First-principles data

SevenNet-l3i5 (machine-learned potential) run on D03 Fe3Ga finished: bulk modulus = 142 GPa
DFT-r2SCAN run on Nb2AlC MAX phase in P6_3/mmc, No. 194 finished: bulk modulus = 182 GPa; vs measured: bulk modulus 209 GPa (diamond-anvil cell X-ray diffraction)
SevenNet-0 (machine-learned potential) run on Ag-Tl compound Ag7Tl in Fm-3m, No. 225 finished: bulk modulus = 77 GPa
DFT-r2SCAN run on Rh4PdSi2 (rhodium palladium silicide) in R-3m, No. 166 finished: bulk modulus = 196 GPa
PET-OMat-S (machine-learned potential) run on KTlMnSnI6 in R3, No. 146 finished: bulk modulus = 17 GPa
PET-OMat-S (machine-learned potential) run on Ti-Ni compound TiNi4 in R-3m, No. 166 finished: bulk modulus = 167 GPa
Stillinger-Weber (force field) run on ordered Cd0.75Hg0.25S0.25Se0.75 in Pm, No. 6 finished: bulk modulus = 55 GPa
DFT-PBEsol run on Cu-Pt-Ni-Al compound CuPtNi2Al2 in Amm2, No. 38 finished: bulk modulus = 184 GPa